Computed values

tetragonal NaCuSe (P4/nmm, #129)
functional: HSE06
computed band gap: 1.26 eV

rhombohedral gallium sesquisulfide (R-3c, #167)
functional: PBE
lowest optical phonon at the zone centre (negative if imaginary): 75.10 cm⁻¹

wurtzite ZnSe (P63mc), +2% biaxial strain in the (0001) plane
functional: PET-MAD-S 1.6 (machine-learned potential)
volume: 23.4 Å³ per atom
experiment: unstrained ZnSe (P63mc): volume 22.39 Å³/atom (diffraction)

GeSi7C8 (R3m), -0.8% biaxial strain in the (0001) plane
functional: r²SCAN
mean electron effective mass: 0.51 electron masses